First-principles data

DFT (PBE) predicts that HfTiO4 (I-4m2) (+2.25% shear strain between [110] and [001]) (remark: doubtful: the cells may differ in a second way, such as a distortion that only some of them made, so their differences needn't come from the stated change; without LO-TO splitting) has a top zone-centre optical mode of 667 cm-1.

HSE06 hybrid DFT predicts that ZrGe$_2$N$_4$ (R3m) (+3% strain applied along the [0001] axis) has a calculated direct band gap of 1.870 eV.

PET-OMat-S (machine-learned potential) predicts that CrB$_4$ (Immm) (remark: without LO-TO splitting) has a top zone-centre optical mode of 910 cm-1.

DFT (PBEsol) predicts that Mo2ReS6 (P3m1) (at 2 GPa) (remark: doubtful) has a net magnetization of 0.00 μ_B/atom.

DFT (PBEsol) predicts that ZrHfSi$_2$O$_8$ (Pm) has a ΔH$_f$ of -3.10 eV per atom.

DFT (PBE) predicts that B$_2$NP (Ima2) has a ΔH$_f$ of -0.28 eV per atom.

r2SCAN+rVV10 gives a 2D slab of VWSe$_2$Te$_2$ (+6% uniaxial strain along the shortest lattice vector) a mean density of states in a window of roughly ±0.2 eV centred on E$_F$ of 0.516 states/eV per atom.

PBE+D3(BJ) gives ordered AlP$_{0.625}$As$_{0.375}$ (Pm) (constrained to the Ga$_8$P$_5$As$_3$ lattice) (remark: doubtful) an electron band mass of 0.32 mₑ.

MACE-MPA-0 (machine-learned potential) gives PdFe$_4$ (R$\bar{3}$m) an elastic stiffness coefficient c$_{44}$ of 56.60 GPa, a ν (Hill average) of 0.327, a longitudinal wave velocity of the polycrystalline aggregate of 5.347 km s⁻¹, a polycrystalline shear wave velocity of 2.711 km s⁻¹ and a Debye temperature from elastic wave velocities of 387.3 K.

DFT (PBE) predicts that Zn$_3$P$_2$ (Pn$\bar{3}$m) (under 4 GPa) has an a of 5.614 Å, a mass density of 4.845 g/cm³ and a nearest-neighbor distance averaged over all atoms of 2.431 Å. In experiments on Zn3P2 (tetragonal, P42/nmc) at ambient pressure, the density is 4.55 g/cm³ (286 K).

DFT (PBEsol) gives HgAc$_4$MgGe$_2$ (R$\bar{3}$m) a ΔH$_f$ of -0.43 eV per atom.

DFT (PBE) predicts that R-phase FeBiO$_3$ (+0.5% strain applied along the [11$\bar{2}$0] axis) (remark: not the ground state) has a mean density of states in a window of roughly ±0.2 eV centred on E$_F$ of 0.604 states/eV per atom, a spin polarization near E$_F$ of -57.13 %, a maximum site-projected spin moment of 3.363 μB, a strain energy per atom of 0.093 meV per atom and a uniaxial tensile stress (negative in compression) of 0.584 GPa. In experiments on unstrained FeBiO3 (perovskite, R3c), the ordered moment is 3.7 μB (for Fe, neutron diffraction).

DFT (PBE) predicts that TaSiC2 (P3m1) (-0.5% biaxial strain in the (0001) plane) has a mean density of states in a window of roughly ±0.2 eV centred on E$_F$ of 0.218 states/eV per atom.

DFT (PBEsol) gives K2NiF4-type MnSr$_2$O$_4$ (-2% strain applied along the [110] axis) a maximum site-projected spin moment of 2.508 μB, a strain energy per atom of 3.946 meV per atom and a uniaxial tensile stress (negative in compression) of -4.943 GPa. Experimentally, unstrained MnSr2O4 (K2NiF4 type, I4/mmm) has an ordered moment of 2.42 μB (for Mn, along c, neutron diffraction).

HSE06 hybrid DFT gives C (Fd-3m) a calculated direct band gap of 7.017 eV. Measurements on it find a smallest direct gap of 7.3 eV (ultraviolet reflectance with Kramers-Kronig analysis).

DFT (PBEsol) predicts that MgZnSe2 (P3m1) (+0.8% biaxial strain in the (0001) plane) has a strain perpendicular to the (0001) plane of -0.624 %.